compound, space group, system, functional, remark, result, experiment
Ir2 Ru1 Zn9, P63/mmc, "(0001) surface plane, slab: large", the study of adsorption in HSE06 (starting from r2SCAN's structures), -, carbon adsorption energy calculated with the HSE06 hybrid functional 3.78 eV; HSE06 adsorption energy of CH3 0.81 eV; difference in adsorption energy (C minus CH3) at the HSE06 level 2.98 eV, -
Ni2 Ru1 Ta1, P4/mmm, -, DFT (PBEsol), -, cell volume per atom 12.7 Å³/atom, -
Hf1 Mg2 Na1 Zr2, P-6m2, -, r2SCAN+rVV10, -, cell volume per atom 24.0 Å³/atom, -
β-Ag2MoO4, -, -, HSE06 hybrid DFT, -, computed smallest direct gap 3.60 eV; bandgap calculated with spin–orbit coupling (SOC) 3.51 eV, "optical gap = 3.38 eV (the highest of five samples, the lowest being 3.30 eV, at an unstated temperature, by diffuse reflectance, on a powder)"
Ge1 P3 Sc4, Pm-3m, -, r2SCAN meta-GGA, -, G 54 GPa; Young modulus 136 GPa, -
ordered Cd0.5Zn0.5MnTe2, P-42m, -, r2SCAN+rVV10, -, G 15 GPa; Young modulus 40 GPa, -
Al2TeS4, I4/m, -, r2SCAN meta-GGA, -, ρ_calc 3.07 g/cm³; energy above the convex hull of competing phases 21 meV per atom; E_coh 3.91 eV atom⁻¹, -
Al3 U1, P63/mmc, -, r2SCAN meta-GGA, -, average vacancy-set energy 1.77 eV, -
As1 Br3 Rb4, P21, -, r2SCAN+rVV10, -, bulk elastic modulus 15 GPa, -
Ca1 In2 P2, P63/mmc, -, HSE06+D3, -, cell volume per atom 23.6 Å³/atom, "volume = 24.39 Å³/atom (90 K, diffraction)"
Y11Ga20SbO48, F222, -, r2SCANh, -, magnetic moment 0.00 μB/atom, -
KAu2, P6/mmm, (11-22) surface, r2SCAN+rVV10, perhaps lowered by a distortion, surface formation energy 0.47 J m⁻², -
KW3Si6N12, P-62m, -, r2SCAN meta-GGA, -, cell volume per atom 13.9 Å³/atom, -
Ag2 Li1 O4 V1, I-42m, -, r2SCAN meta-GGA, -, G 20 GPa; Young modulus 54 GPa, -
Pt1 Si1, P212121, -, r2SCAN meta-GGA, -, magnetic moment 0.00 μB/atom, -
La3Y2Ge3, P63/mcm, (10-11) surface, r2SCAN meta-GGA, -, E_vac − EF 2.81 eV, -
Sc4TaC4Br, R-3m, -, r2SCAN meta-GGA, -, ρ_calc 5.82 g/cm³; energy above the convex hull of competing phases 45 meV per atom; E_coh 6.51 eV atom⁻¹; electronic DOS g(EF) 0.15 per eV per atom, -
Al3H6B2C3P5O20, P21, -, HSE06 hybrid DFT, -, computed smallest direct gap 6.72 eV; ρ_calc 2.23 g/cm³, -
Hf2AuB3, P-3m1, -, r2SCAN meta-GGA, -, cell volume per atom 12.2 Å³/atom, -
Hf3Ta2Si3N, P63/mcm, -, r2SCAN meta-GGA, -, magnetic moment 0.00 μB/atom, -
Cs7 In1 Se16 Zn12, Cm, -, HSE06 hybrid DFT, -, computed electronic band gap 3.28 eV, -
As4 Be3 Ga4 Te4 Zn1, P2221, -, G0W0 with spin-orbit coupling, -, computed electronic band gap 2.25 eV, -
In32 Nb1 Sn16 Te15, P2, -, r2SCAN+rVV10, -, maximum local moment m_max 1.75 Bohr magnetons; magnetization 0.03 T, -
InVO4, Pnma, -, r2SCAN+rVV10, -, G 39 GPa; Young modulus 102 GPa, -
Cu1 Lu1 O2, R-3m, -, HSE06 hybrid DFT, -, computed electronic band gap 3.85 eV, -
N15 Sc4 Zr8, C2/m, -, r2SCAN meta-GGA, -, bulk elastic modulus 191 GPa, -
Ge2 S3 Se4 Zn3, C2221, As at the Se position, "r2SCAN, against HSE06's band edges", -, "defect donor level below the conduction band edge 2.18 eV; acceptor level above the VBM 1.33 eV; deepest defect energy level (above the VBM or below the CBM, whichever is closer) 1.33 eV; peak emission energy Eem of the defect 0.92 eV; defect capture barrier Eb (classical) 0.38 eV", -
As1 O11 Se1 U1 V1, P-1, atoms: as cut, G₀W₀@r2SCAN, -, computed Eg^G₀W₀ 3.66 eV, -
Cr1 F7 Sn1, C2221, -, r2SCAN meta-GGA, -, bulk elastic modulus 59 GPa, -
Ba5 Ge3, P4/ncc, -, r2SCAN meta-GGA, -, ρ_calc 4.91 g/cm³; energy above the convex hull of competing phases 14 meV per atom; E_coh 3.37 eV atom⁻¹; electronic DOS g(EF) 0.17 per eV per atom, -
B2 Hf1 O6 Sr1, R-3, -, HSE06 hybrid DFT, -, computed smallest direct gap 7.19 eV, -
Nb3 Sn1, P4/mmm, -, r2SCAN meta-GGA, -, heat of formation 0.04 eV atom⁻¹, "NbSn0.3333 (alloy, Pm-3n): formation enthalpy = -21.59 kJ/mol (298 K, Knudsen effusion mass spectrometry at high temperature)"